Simulation summary

With DFT-r2SCAN, we obtain for Ti4NiCu in P4/mmm an atomic volume of 14.8 A^3/atom.
Calculations on MgAg2Te2 in P-3m1 with AM05 yield an atomic volume of 24.9 A^3/atom.
Calculations on CoSi in C2/m with DFT-r2SCAN yield an atomic volume of 11.9 A^3/atom.
Calculations on A15 Nb3Te with DFT-PBEsol yield an atomic volume of 17.8 A^3/atom.
Calculations on AgAlSTe in Cc with optB86b-vdW yield an atomic volume of 25.5 A^3/atom.
Calculations on Sc4InAl2N7 in R3m with DFT-r2SCAN yield an atomic volume of 10.7 A^3/atom.
Calculations on In5GaN2Bi4 in C2 with DFT-HSE06 yield an atomic volume of 26.8 A^3/atom.
With r²SCAN+rVV10+SOC, we obtain for In3AlPAs3 in Pmm2 (pressurized to 2 GPa) an atomic volume of 25.2 A^3/atom.
Calculations on Sc4NSe3 in Cmmm with MACE-MPA-0 (machine-learned potential) yield an atomic volume of 18.1 A^3/atom.
Calculations on SrZn2GaSn in Imm2 with optB88-vdW yield an atomic volume of 23.4 A^3/atom.
With PBEsol+D3(BJ), we obtain for CaLi2S2 in P-3m1 an atomic volume of 17.4 A^3/atom.
Calculations on Sr4O3 in P-43m with MACE-MPA-0+D3(BJ) (machine-learned potential) yield an atomic volume of 26.8 A^3/atom.
Calculations on AlW2Mo5 in I4/mmm with DFT-HSE06 yield an atomic volume of 15.4 A^3/atom.
Calculations on GaBNAs in P-6m2 (+1% (0001) biaxial strain) with r²SCAN+rVV10 yield an atomic volume of 16.4 A^3/atom.
Calculations on Cu3N in Pm-3m (+1.5% biaxial strain in the (001) plane) with DFT-r2SCAN yield an atomic volume of 13.9 A^3/atom. In experiments on unstrained Cu3N (Pm-3m), the volume is 13.87 Å³/atom (diffraction).
Calculations on SiSe2 in I-42d with PET-OMat-S (machine-learned potential) yield an atomic volume of 27.8 A^3/atom. As measured, SiSe2 (Ibam) has a volume of 28.25 Å³/atom (diffraction).
With rev-vdW-DF2, we obtain for SnPtS2Se2 in P-3m1 (+1% (0001) biaxial strain) (remark: doubtful: it relaxed to a cell whose proportions differ from the given one's by over 8%) an atomic volume of 22.4 A^3/atom.
Calculations on wurtzite InP in P6_3mc (uniaxial strain ∥ [11-20]: -0.8%) with DFT-HSE06 yield an atomic volume of 25.6 A^3/atom. When unstrained InP (F-43m) is measured, the volume is 25.41 Å³/atom (diffraction).
Calculations on MgCd2S3 in Immm with DFT (LDA) yield an atomic volume of 18.5 A^3/atom.
Calculations on Au2In3 in P-3m1 with DFT-PBEsol yield an atomic volume of 22.6 A^3/atom.
With rVV10, we obtain for Bi3AsO4F4 in P1 an atomic volume of 17.7 A^3/atom.
With CAM-B3LYP, we obtain for AgBiF4 in I4_1/amd (+0.8% (001) biaxial strain) an atomic volume of 15.5 A^3/atom.
With PET-OMat-S (machine-learned potential), we obtain for Pb5Si3 in P-43m an atomic volume of 33.9 A^3/atom.
With DFT-PBEsol, we obtain for TiRuTe in F-43m an atomic volume of 18.6 A^3/atom.
Calculations on 8H-SiC (uniaxial strain ∥ [1-100]: -3%) with PET-OMAD-S (machine-learned potential) yield an atomic volume of 10.1 A^3/atom. Experiment gives unstrained SiC (8-layer polytype, P63mc) a volume of 10.34 Å³/atom (diffraction).
With r²SCAN+SOC, we obtain for CuAl2-type Ta2Ni in I4/mcm (+3% (001) biaxial strain) an atomic volume of 16.0 A^3/atom. Experimentally, unstrained Ta2Ni (I4/mcm) has a volume of 15.55 Å³/atom (diffraction).
With DFT-r2SCAN, we obtain for SrCa3O4 in Pm-3m (+2% (001) biaxial strain) an atomic volume of 15.2 A^3/atom.
With vdW-DF-C09, we obtain for CaLaAuCu in P3m1 an atomic volume of 25.5 A^3/atom.
With HSE06+D3(BJ), we obtain for skippenite (Bi2Se2Te) (+1.5% (0001) biaxial strain) an atomic volume of 29.3 A^3/atom. Experiment gives unstrained Bi2Se2Te (R-3m) a volume of 29.43 Å³/atom (diffraction).
Calculations on Zr4Hf4SiGe3 in I4mm with DFT-HSE06 yield an atomic volume of 19.8 A^3/atom.
Calculations on In6P2As3Sb in Pmm2 with GFN1-xTB (tight binding) yield an atomic volume of 28.4 A^3/atom.
With DFT-r2SCAN, we obtain for YZrZn2 in P4/mmm an atomic volume of 20.3 A^3/atom.